Computed values

- GeSnC$_2$ (R3m), +0.8% uniaxial deformation along [0001]: PET-OMat-S (machine-learned potential) volume per atom 14.8 Å³/atom
- CoNi3 (R-3m), -1.5% biaxial strain in the (0001) plane: PET-OMat-S (machine-learned potential) volume per atom 10.5 Å³/atom
- YPt2PbP (P4/nmm): GGA-PBE volume per atom 20.7 Å³/atom
- MoTiN (R3m): GGA-PBE volume per atom 12.3 Å³/atom
- Co$_2$Fe$_3$ (I4/mmm), under biaxial strain of +1.5% in the (001) plane: GGA-PBEsol volume per atom 11.1 Å³/atom
- alpha-scandium, at 1.5 GPa: GGA-PBE volume per atom 24.0 Å³/atom; vs measured: Sc (P63/mmc) at ambient pressure: volume 25.00 Å³/atom (diffraction)
- FePt (P4/mmm): EAM (force field) (remark: doubtful: it relaxed to a cell whose proportions differ from the given one's by over 8%) volume per atom 12.7 Å³/atom
- Zr$_2$Hf$_2$N$_3$ (R3m), under biaxial strain of -1.5% in the (10-10) plane: GGA-PBE volume per atom 13.4 Å³/atom
- CdLuGe (P6$_3$mc): GGA-PBE (remark: doubtful) volume per atom 21.5 Å³/atom
- CuAl3 (Pm-3m): PET-OMat-S (machine-learned potential) volume per atom 15.0 Å³/atom
- Nb$_6$CN$_2$ (P-3m1), under biaxial strain of -3% in the (0001) plane: r²SCAN volume per atom 13.4 Å³/atom
- In3Al2GaSb3As3 (Cm): PET-MAD-S 1.6 (machine-learned potential) volume per atom 28.7 Å³/atom
- WMoN2 (P63/mmc): GGA-PBEsol volume per atom 9.9 Å³/atom
- ZnCdSe$_2$ (P3m1): PET-OMAD-S (machine-learned potential) volume per atom 25.2 Å³/atom
- Ga$_2$Pd$_2$Ce (P4/nmm), under biaxial strain of -0.75% in the (110) plane: PET-OMat-S (machine-learned potential) volume per atom 19.4 Å³/atom
- NbTaSe$_5$ (Pm): GGA-PBE volume per atom 28.7 Å³/atom
- NiAs-type SnCu: GGA-PBE volume per atom 19.4 Å³/atom; vs measured: volume 19.33 Å³/atom (diffraction)
- Zr$_2$SrBaO$_6$ (Amm2), +0.5% uniaxial deformation along [001]: rigid-ion Morse (force field) (remark: doubtful) volume per atom 14.6 Å³/atom
- Ge (Ia-3): GGA-PBEsol volume per atom 21.0 Å³/atom; vs measured: Ge (Fd-3m): volume 22.63 Å³/atom (298 K, diffraction)
- ZnCuO$_2$ (P3m1): RPBE volume per atom 12.6 Å³/atom
- In$_2$Te$_5$ (diindium pentatelluride) (I4/m): GGA-PBE volume per atom 36.7 Å³/atom; vs measured: In2Te5 (C2/c): volume 35.19 Å³/atom (diffraction)
- PbAs$_2$O$_6$ (P-31m), at 7.5 GPa: PET-OMat-S (machine-learned potential) volume per atom 12.5 Å³/atom
- Al$_4$CuPt (I422): GGA-PBE volume per atom 15.7 Å³/atom
- Pb$_2$TaCGe$_2$ (P3m1): PET-OMAD-S (machine-learned potential) (remark: doubtful: it relaxed to a cell whose proportions differ from the given one's by over 8%) volume per atom 21.5 Å³/atom
- SnSiO4 (P21/c), +1% uniaxial strain along [100]: GGA-PBEsol volume per atom 9.9 Å³/atom
- SnZnO$_2$ (P4mm): SevenNet-l3i5+D3(BJ) (machine-learned potential) volume per atom 16.4 Å³/atom
- W$_2$ZnCuO$_8$ (P2): GGA-PBE volume per atom 11.4 Å³/atom
- TiOF (titanium(III) oxyfluoride) (R-3m), under biaxial strain of -1% in the (0001) plane: PET-OMat-S (machine-learned potential) (remark: doubtful: it relaxed to a cell whose proportions differ from the given one's by over 8%) volume per atom 10.7 Å³/atom
- α-trilithium hexahydroaluminate: GGA-PBEsol volume per atom 8.5 Å³/atom; vs measured: volume 8.94 Å³/atom (diffraction)
- AlGa$_5$As$_6$ (P3m1): SevenNet-0+D3(BJ) (machine-learned potential) volume per atom 22.9 Å³/atom
- Mg3CdSe2Te2 (Pmmm): PET-OMat-S (machine-learned potential) volume per atom 24.6 Å³/atom
- MoW$_3$TeSe$_7$ (Pm), under biaxial strain of -1.5% in the (001) plane: GFN1-xTB (tight binding) (remark: doubtful: it relaxed to a cell whose proportions differ from the given one's by over 8%) volume per atom 19.0 Å³/atom